First-principles data

compound  symmetry  theory  result  lab value
Y3CuGa2Al3  P-62m  PBEsol  C33 151.6 GPa; C44 89.26 GPa; VRH Poisson's ratio 0.221; longitudinal sound velocity vl (polycrystalline) 5.631 km s⁻¹; polycrystalline shear wave velocity 3.369 km s⁻¹; Debye temperature derived from elastic moduli 413.9 K  -
ScTi3In3  P63/m  PBEsol  C33 170.0 GPa; C44 13.81 GPa; VRH Poisson's ratio 0.375; longitudinal sound velocity vl (polycrystalline) 4.414 km s⁻¹; polycrystalline shear wave velocity 1.974 km s⁻¹; Debye temperature derived from elastic moduli 246.9 K  -
ZrIrSb  P-42m  PBEsol  C33 237.5 GPa; C44 57.22 GPa; frequency of the highest optical mode at Γ in the computed cell 251.7 1/cm; VRH Poisson's ratio 0.319; longitudinal sound velocity vl (polycrystalline) 4.703 km s⁻¹; polycrystalline shear wave velocity 2.424 km s⁻¹  ZrIrSb (F-43m): longitudinal speed of sound 4.479 km/s (polycrystal, 97% dense, 295 K, ultrasonic measurement), transverse speed of sound 2.486 km/s (polycrystal, 97% dense, 295 K, ultrasonic measurement)
HfNb2WN4  P-6m2  PBEsol  C33 612.7 GPa; C44 152.9 GPa; VRH Poisson's ratio 0.270; longitudinal sound velocity vl (polycrystalline) 6.953 km s⁻¹; polycrystalline shear wave velocity 3.905 km s⁻¹; Debye temperature derived from elastic moduli 590.2 K  -